Simulation summary

According to RPBE, CaCu5-type LaNi5 (P6/mmm) has an energy of formation of -0.28 eV per atom. Experimentally, it has a formation enthalpy of -157.8 kJ/mol, or -0.2726 eV/atom (298 K, direct reaction calorimetry).
At the r2SCANh level, Rb3Sb2Br9 (P-3m1) shows a volume of 37.1 Å³ per atom. In experiments on Rb3Sb2Br9 (P-3m1), the volume is 37.89 Å³/atom (diffraction).
According to BLYP, 2H-SnS2 (remark: it relaxed far from the starting structure) has a highest phonon at Γ with LO-TO splitting of 320 cm⁻¹.
At the HSE level, NaV2O4 (C2/c) shows a volume of 11.8 Å³ per atom. In experiments on it, the volume is 11.58 Å³/atom (293 K, diffraction).